EuTe2 [P4/nmm, no. 129] by r²SCAN+rVV10 (remark: the magnetic order is undecided) => highest magnetic moment on any atom 6.67 μ_B, saturation magnetization 0.81 T, magnitude of the spin polarization at the Fermi level 77 %, min(E_non-FM) − EFM 0.0 meV per magnetic atom
double perovskite Ba2CaTeO6 by r²SCAN+rVV10 => ΔEf -2.7 eV atom⁻¹
Li3Cu4Se4 [C2/m, no. 12] by r²SCAN+rVV10 => volume per atom 17 Å3/atom
C49 HfSi2 [Cmcm, no. 63] by r2SCAN meta-GGA => volume per atom 16 Å3/atom; vs experiment: volume = 16.23 Å³/atom (diffraction)